First-principles data

formula, symmetry, case, method, result, observed
hexagonal CuS, -, -, r2SCAN, mean atomic volume 16.8 Å³/atom, volume = 16.97 Å³/atom (diffraction)
rhombohedral CaMgSe2, R-3m, -, r2SCAN, density 3.99 g cm⁻³; decomposition energy (negative if stable) 29 meV per atom; crystal binding energy relative to isolated atoms 4.09 eV/atom, -
orthorhombic Na4Zn3Se5(001) surface, Pnma, -, r2SCAN, IP 4.08 eV, -
hexagonal Sc3Ni7B2, P63/mmc, -, r2SCAN, modulus of elasticity in shear 87 GPa; Young's modulus 222 GPa, -
Cs18Ti4O17, P-1, -, r2SCAN, formation enthalpy -2.12 eV/atom, -
monoclinic CaTe3, C2/m, -, r2SCAN+rVV10, magnetic moment per atom 0.00 μB per atom, -
orthorhombic FrLaF4, Pnma, -, r2SCAN, formation enthalpy -3.94 eV/atom, -
LaCu12Zn5AlGe5Se24, C2, -, HSE06, formation enthalpy -0.56 eV/atom, -
Co3WN4, Pmn21, (210) surface, r2SCAN, surface formation energy 1.45 J/m^2, -
tetragonal RuGaAl, P4/nmm, -, r2SCAN, mean atomic volume 13.8 Å³/atom, -
orthorhombic Sr2Ce2O5, Cmcm, -, r2SCANh, mean atomic volume 17.0 Å³/atom, -
monoclinic LiLaO2, P21/c, -, r2SCAN, density 5.64 g cm⁻³; decomposition energy (negative if stable) 10 meV per atom; crystal binding energy relative to isolated atoms 5.83 eV/atom, -
tetragonal Sc2Ti5Al13, P4/mmm, -, r2SCAN, B_0 103 GPa, -
ThWCoSi2, Cccm, -, r2SCAN, average energy of a set of vacancies 2.49 eV, -
ScHfMo3C5, P63mc, -, r2SCAN, density 8.67 g cm⁻³; decomposition energy (negative if stable) 42 meV per atom; crystal binding energy relative to isolated atoms 6.96 eV/atom; N(E_F) 0.57 per eV per atom, -
wurtzite AlSb, -, -, r2SCAN, formation enthalpy -0.26 eV/atom, "AlSb (F-43m): formation enthalpy = -50.4 kJ/mol, or -0.261 eV/atom (298 K)"
rhombohedral Hf6C5Bi2, R-3m, treated as non-magnetic, r2SCAN, formation enthalpy -0.93 eV/atom, -
tetragonal Na2La2Ti2SiO10, I4/mmm, -, r2SCAN, magnetic moment per atom 0.00 μB per atom, -
Ca2Si5N8, Cc, -, "PBEsol, at the excited state's structure", E_CBM − E(Ce³⁺ 5d) 0.92 eV, -
NaNbO3, R3c, -, r2SCAN, calculated min. direct gap 3.33 eV, "NaNbO3 (Pbcm): smallest direct gap = 4.45 eV (295 K, spectroscopic ellipsometry)"
cubic Sr2BiAlO6, Fm-3m, -, r2SCAN, magnetic moment per atom 0.00 μB per atom, -
NiTi11O24, Immm, -, HSE06, magnetic moment per atom 0.00 μB per atom, -
Ti8C2N5, P41212, -, r2SCAN, mean atomic volume 10.3 Å³/atom, -
monoclinic Mg9Ni6Ga4O21, Cm, -, HSE06, mean atomic volume 9.6 Å³/atom, -
orthorhombic Ge3Ru2O10, Cmmm, -, r2SCAN, magnetic moment per atom 0.00 μB per atom, -
In3GaN4, I-42m, -, HSE06+D3, magnetic moment per atom 0.00 μB per atom, -
monoclinic La2Nb2C3, P21/m, -, r2SCAN, formation enthalpy -0.41 eV/atom, -
Al2O3, P-1, -, r2SCAN, formation enthalpy -3.26 eV/atom, Al2O3 (phase not stated): formation enthalpy = -1676 kJ/mol (298.15 K)
orthorhombic GeAs2O7(110) surface, Pnn2, -, r2SCAN+rVV10, electron affinity χ from a semilocal functional 6.91 eV; ionisation energy I at the semilocal level 10.33 eV, -
monoclinic Ba2Sr3O(O2)4, C2, -, r2SCAN, hole self-trapping energy 1.16 eV; depth of the in-gap state of the self-trapped hole 2.54 eV, -
Na2LiSn3N3, Cmc21, -, r2SCAN+rVV10, magnetic moment per atom 0.00 μB per atom, -
tetragonal Lu2InSi2, P4/mbm, -, r2SCAN, B_0 85 GPa, -